{"formula": "Bi3S3O2", "sg": "I4/mmm", "case": "at 2 GPa", "xc": "HSE06+D3", "cell volume per atom [Å^3/atom]": 19.9, "measured": "Bi3S3O2 (I4/mmm) at ambient pressure: volume = 20.31 Å³/atom (diffraction)"}
{"formula": "Cu2HgSiO4", "sg": "Pmn21", "case": "uniaxial strain ∥ [010]: -1.5%", "xc": "DFT (PBEsol)", "cell volume per atom [Å^3/atom]": 11.8}
{"formula": "RuAu2O5", "sg": "I4mm", "xc": "vdW-DF2", "cell volume per atom [Å^3/atom]": 16.6}
{"formula": "Ge2Te3", "sg": "P-31m", "case": "uniaxial strain ∥ [0001]: +0.5%", "xc": "rev-vdW-DF2", "cell volume per atom [Å^3/atom]": 29.5}
{"formula": "NbSeSH", "sg": "R3m", "xc": "r2SCAN+D3(BJ)", "cell volume per atom [Å^3/atom]": 15.8}
{"formula": "NiPtPdCu", "sg": "F-43m", "xc": "DFT (r2SCAN)", "cell volume per atom [Å^3/atom]": 13.2}
{"formula": "chalcopyrite CuGaS2", "sg": "I-42d", "case": "-1.2% biaxial strain in the (110) plane", "xc": "DFT (PBEsol)", "cell volume per atom [Å^3/atom]": 18.0, "measured": "unstrained CuGaS2 (I-42d): volume = 18.72 Å³/atom (diffraction)"}
{"formula": "Mg3Hg2STe4", "sg": "R3m", "xc": "PET-OMat-S (machine-learned potential)", "cell volume per atom [Å^3/atom]": 33.1}
{"formula": "RbMoBr6", "sg": "R-3m", "xc": "DFT (r2SCAN)", "cell volume per atom [Å^3/atom]": 33.3}
{"formula": "MgCd4Zn2Te7", "sg": "Imm2", "case": "-2% uniaxial strain along [100]", "xc": "DFT (PBEsol)", "cell volume per atom [Å^3/atom]": 32.0}
{"formula": "Pb5Si10C", "sg": "P3m1", "xc": "DFT (r2SCAN)", "cell volume per atom [Å^3/atom]": 24.6}
{"formula": "PbGe2Te3", "sg": "P21/m", "xc": "DFT (PBEsol)", "cell volume per atom [Å^3/atom]": 28.5}
{"formula": "Zn3CuO", "sg": "Pm-3m", "xc": "DFT (r2SCAN)", "cell volume per atom [Å^3/atom]": 13.5}
{"formula": "Ba3PbSn2O9", "sg": "P-3m1", "xc": "hybrid DFT (HSE06)", "cell volume per atom [Å^3/atom]": 14.5}
{"formula": "YBiO4", "sg": "I41/amd", "case": "-1.6% biaxial strain in the (001) plane", "xc": "DFT (r2SCAN)", "cell volume per atom [Å^3/atom]": 15.3}
{"formula": "TaAuCu", "sg": "P4/nmm", "xc": "PET-OMat-S (machine-learned potential)", "cell volume per atom [Å^3/atom]": 16.1}
{"formula": "layered perovskite Sr2TiO4", "case": "uniaxial strain ∥ [110]: +4.5%", "xc": "DFT (PBEsol)", "cell volume per atom [Å^3/atom]": 13.8, "measured": "unstrained Sr2TiO4 (I4/mmm): volume = 13.58 Å³/atom (diffraction)"}
{"formula": "Nb4W2CoAg", "sg": "R-3m", "xc": "DFT (PBEsol)", "cell volume per atom [Å^3/atom]": 16.1}
{"formula": "NbCr3C4", "sg": "Pm-3m", "case": "-3% equibiaxial strain in (001)", "xc": "DFT (PBEsol)", "cell volume per atom [Å^3/atom]": 8.7}
{"formula": "Ba2Bi2O5", "sg": "Ima2", "xc": "MACE-MPA-0 (machine-learned potential)", "cell volume per atom [Å^3/atom]": 20.4}
{"formula": "Sc4CGa2", "sg": "I4/mmm", "xc": "hybrid DFT (HSE06)", "cell volume per atom [Å^3/atom]": 19.4}
{"formula": "AuSi4Sb2", "sg": "C2/m", "xc": "hybrid DFT (HSE06)", "cell volume per atom [Å^3/atom]": 21.5}
{"formula": "Rb2CuCrI6", "sg": "P-3m1", "xc": "DFT (r2SCAN)", "cell volume per atom [Å^3/atom]": 37.7}
{"formula": "K2PdS2", "sg": "Immm", "xc": "OFR2", "cell volume per atom [Å^3/atom]": 23.5}
{"formula": "Cr3Si-type Mo3Pt", "case": "at 10 GPa", "xc": "DFT (r2SCAN)", "cell volume per atom [Å^3/atom]": 15.0, "measured": "Mo3Pt (Pm-3n) at ambient pressure: volume = 15.50 Å³/atom (diffraction)"}
{"formula": "PdCu5P", "sg": "P4/mmm", "xc": "PET-OMat-S (machine-learned potential)", "cell volume per atom [Å^3/atom]": 13.2}
{"formula": "MnAl2TiO6", "sg": "R3", "xc": "DFT (PBEsol)", "remark": "not the ground state", "cell volume per atom [Å^3/atom]": 9.4}
{"formula": "Cd2Hg4S3Se3", "sg": "P3m1", "case": "+1.2% equibiaxial strain in (0001)", "xc": "DFT (r2SCAN)", "cell volume per atom [Å^3/atom]": 28.0}
{"formula": "Pt2Ag5Au5", "sg": "Pmmm", "case": "uniaxial strain ∥ [010]: +2%", "xc": "EAM (force field)", "cell volume per atom [Å^3/atom]": 16.4}
{"formula": "Sn2ZnBi2", "sg": "I4/mmm", "xc": "hybrid DFT (HSE06)", "cell volume per atom [Å^3/atom]": 29.2}
{"formula": "CrO3", "sg": "Pm-3m", "xc": "DFT (r2SCAN)", "remark": "not the ground state; doubtful", "cell volume per atom [Å^3/atom]": 8.6, "measured": "CrO3 (Ama2): volume = 14.71 Å³/atom (diffraction)"}
{"formula": "CoGe2", "sg": "P42/mnm", "xc": "DFT (PBEsol)", "cell volume per atom [Å^3/atom]": 16.3}